Crystal & Symmetry & System & Theory & Remark & Result & measured \\
\hline
LaZnSbO & - & (100) film, about 8 Å thick (on the ordered crystal's own axes), with Bi for the outermost Sb & r2SCAN+D3(BJ) & - & CBM depth below vacuum 2.4 eV & - \\
hexagonal WSi₂ & - & (0001) surface, film thickness 4.4 Å & PET-OMat-S (machine-learned potential) & - & γ_surf 1.9 J/m^2 & - \\
orthorhombic MnFe₃Co₄B₄ & Amm2, #38 & - & PET-OMat-S (machine-learned potential) & - & incompressibility 208 GPa & - \\
rhombohedral GeSe & R3m, #160 & two-dimensional structure, 1-layer & rev-vdW-DF2 & - & E_f -0.1 eV/atom & - \\
trigonal MgZn₅S₆ & P3m1, #156 & S-site P (site 4 of 6), on 1 of 18 sublattice sites & HSE06 & - & calculated widest gap in the density of states around EF 2.324 eV; calculated ε(lowest unoccupied) − ε(highest occupied) 0.000 eV; M_tot per cell 1 μB; largest local magnetic moment (spin contribution) 0.312 μB & - \\
monoclinic SnPtS₂Se₂ & Pm, #6 & two-dimensional structure, 1-layer & r²SCAN & doubtful & CBM depth below vacuum 4.6 eV & - \\
In2GaSb3 & Imm2 & (010) surface, 20.3 Å film & PBEsol & - & γ_surf 0.5 J/m^2 & - \\
orthorhombic PdNi & Pmmn, #59 & - & PBE & - & lowest zone-centre optic mode frequency (negative when imaginary) 110.5 cm⁻¹ & - \\
cubic MnZn & Pm3̄m, #221 & (110) surface, film thickness 10.4 Å & LDA (VWN) & doubtful: it includes the strain energy of another functional's geometry & γ_surf 2.1 J/m^2 & - \\
monoclinic Ba₂ZnO₃ & C2/c, #15 & (001) surface, film thickness 12.4 Å & LDA & doubtful: it includes the strain energy of another functional's geometry & γ_surf 1.1 J/m^2 & - \\
orthorhombic ZrSi₂O₆ & C222, #21 & - & MACE-MPA-0 (machine-learned potential) & - & cell volume per atom 17 Å^3/atom & - \\
trigonal SnSeTe & P3m1, #156 & two-dimensional structure, 4 ML & PBE+D3(BJ) & - & average nearest-neighbor distance ⟨dNN⟩ 2.842 Å; out-of-plane distance between the outermost atoms 21.32 Å; average spacing between neighboring layers 5.977 Å & - \\
tetragonal ordered MgSn₀.₅Si₀.₅N₂ & I4̄, #82 & (100) surface, film thickness 11.8 Å & PW91 & doubtful: it includes the strain energy of another functional's geometry & γ_surf 2.8 J/m^2 & - \\
B2 FeRh & Pm-3m & - & PBE & - & density of states N(E) averaged over approximately EF ± 0.4 eV 1.006 states/eV per atom; spin polarisation near the Fermi level -54.28 %; largest local magnetic moment (spin contribution) 3.102 μB & ordered moment 3.2 μB (CsCl type, for Fe, ferromagnetic phase, neutron diffraction) \\
cubic CeAl₂ & Fd3̄m, #227 & - & PBE & - & density of states N(E) averaged over approximately EF ± 0.4 eV 1.840 states/eV per atom; spin polarisation near the Fermi level 43.85 %; largest local magnetic moment (spin contribution) 0.654 μB & ordered moment 0.8 μB (for Ce, approximate amplitude of sinusoidally modulated moment (spin density wave)) \\
2H-TaS₂ & - & - & PBE+D3(BJ) & - & cell volume per atom 19 Å^3/atom & volume 19.18 Å³/atom (diffraction) \\
cubic RuO₂ & Pa3̄, #205 & (001) surface, film thickness 9.6 Å & PBEsol & - & average nearest-neighbor distance ⟨dNN⟩ 1.916 Å; geometric slab thickness excluding atomic radii 8.536 Å; shortest nearest-neighbor distance 1.836 Å & - \\
tetragonal YCuAs₂ & P4/nmm, #129 & (100) surface, film thickness 5.8 Å & PET-OMat-S (machine-learned potential) & - & γ_surf 1.1 J/m^2 & - \\
TaWS₄ & - & two-dimensional structure & RPBE & - & density of states N(E) averaged over approximately EF ± 0.4 eV 0.405 states/eV per atom & - \\
In2GaAlAs4 & P-42m & neutral Ga interstitial, 32-atom cell & PBE & - & maximum atomic displacement in the host lattice 0.107 Å & - \\
monoclinic Ni₃Al₄ & C2/m, #12 & (001) surface, film thickness 4.5 Å & AM05 & - & density of states N(E) averaged over approximately EF ± 0.2 eV 0.607 states/eV per atom & - \\
tetragonal ordered Sn₀.₀₆₂₅Si₀.₄₃₇₅Ge₀.₅ & I4̄m2, #119 & neutral Ge-on-Si antisite defect (site 1 of 2), 32 atoms/cell & HSEsol & - & calculated widest gap in the density of states around EF 0.882 eV; calculated ε(lowest unoccupied) − ε(highest occupied) 0.882 eV & - \\
AlGa2B3N3P3 & P-62m & - & PBE+D3(BJ) & doubtful: the gap is so narrow that the bands may be inverted & directionally averaged hole effective mass (harmonic mean) 0.221 m0 & - \\
monoclinic BiSb₃S₂Te₄ & Cm, #8 & neutral Te monovacancy (site 3 of 4), 30-atom supercell, referenced to the pure elements & PET-OMAD-S+D3(BJ) (machine-learned potential) & - & defect formation energy 1.7 eV & - \\